{"formula": "KVCl6", "sg": "R-3", "case": "on the lattice of RbVCl6", "xc": "DD-PBE0", "computed Eg [eV]": 2.49}
{"formula": "MoSSe", "sg": "P3m1", "experiment": "MoSSe (P3m1): optical gap = 1.78 eV (film, 1 layer, 0 K, photoluminescence of the neutral exciton)", "xc": "r2SCAN+D3(BJ)", "computed Eg [eV]": 0.62}
{"formula": "MgZn2In2O6", "sg": "R3m", "case": "on the lattice of CdZn2In2O6", "xc": "DFT-LDA", "computed Eg [eV]": 0.64}
{"formula": "ordered YHf1.5Ti0.5Ir2", "sg": "C222", "xc": "DFT (PBEsol)", "computed Eg [eV]": 0.00}
{"formula": "Mo4Cu3Pt", "sg": "Fmm2", "case": "on the lattice of Mo4Ir3Pt", "xc": "DFT (PBEsol)", "computed Eg [eV]": 0.00}
{"formula": "AlSbO4", "sg": "Cmmm", "case": "on the lattice of AlAsO4", "xc": "r2SCAN0", "computed Eg [eV]": 6.76}
{"formula": "zinc-blende InP", "experiment": "band gap = 1.35 eV (sphalerite, at Γ)", "xc": "r2SCAN meta-GGA", "computed Eg [eV]": 1.03}
{"formula": "AlPS4", "sg": "P222", "xc": "HSE06+D3(BJ)", "computed Eg [eV]": 3.75}
{"formula": "ordered Si0.5Sn0.5", "sg": "Pnnm", "xc": "r2SCAN meta-GGA", "computed Eg [eV]": 0.43}
{"formula": "K2LiInCl6", "sg": "P-3m1", "xc": "DD-RSH-CAM", "computed Eg [eV]": 7.14}
{"formula": "In3NSb2", "sg": "I-4m2", "xc": "HSE06 hybrid DFT", "computed Eg [eV]": 0.00}
{"formula": "Au4V", "sg": "C2/m", "xc": "HSE06 hybrid DFT", "computed Eg [eV]": 0.00}
{"formula": "CdNaI3", "sg": "C2/m", "xc": "N12-SX", "computed Eg [eV]": 2.98}
{"formula": "BiSr2SbO6", "sg": "R-3", "xc": "GW (G₀W₀@HSE06)", "computed Eg [eV]": 3.93}
{"formula": "Ga2O3", "sg": "Pbcn", "case": "uniaxial strain ∥ [001]: +1%", "experiment": "unstrained Ga2O3 (β, monoclinic): band gap = 4.8 eV (approximate)", "xc": "r2SCAN meta-GGA", "computed Eg [eV]": 3.20}
{"formula": "ordered Sr0.5Ca0.5Se3", "sg": "P-4", "case": "constrained to the SrCaS6 lattice", "xc": "DFT (PBEsol)", "computed Eg [eV]": 0.46}
{"formula": "TiRu3", "sg": "P63/mmc", "case": "on the lattice of MoRu3", "xc": "HSE06 hybrid DFT", "computed Eg [eV]": 0.00}
{"formula": "MoZrSi6", "sg": "P4/mmm", "xc": "PBEsol+DMFT", "computed Eg [eV]": 0.00}
{"formula": "Hf2Nb2PdIn", "sg": "Pm", "xc": "DFT-LDA", "computed Eg [eV]": 0.00}
{"formula": "CdZn6S7", "sg": "R3m", "xc": "DFT-LDA", "computed Eg [eV]": 1.58}
{"formula": "InAuMg2", "sg": "Cmmm", "xc": "HSE06 hybrid DFT", "computed Eg [eV]": 0.00}
{"formula": "V2MoN3", "sg": "R32", "case": "on the lattice of Ta2MoN3", "xc": "HSE12s", "computed Eg [eV]": 0.00}
{"formula": "ZrS2", "sg": "P63mc", "case": "+1% uniaxial strain along [11-20]", "experiment": "unstrained ZrS2 (1T, P-3m1): band gap = 1.7 eV", "xc": "HSE06+D3", "computed Eg [eV]": 1.91}
{"formula": "Al2Pt2Ba", "sg": "I4/mmm", "xc": "DFT-LDA", "computed Eg [eV]": 0.00}